Calculated properties

ordered Cd₀.₆Zn₀.₄Te [I4̄m2] by HSE06 hybrid DFT -> calculated VBM–CBM gap 1.67 eV [observed: Cd0.6Zn0.4Te (alloy, F-43m): band gap = 1.84 eV (film, 4.5 K, exciton photoluminescence plus binding energy)]
Ti₃VC₂As₂ [P3m1] by HSE06 hybrid DFT -> calculated VBM–CBM gap 0.00 eV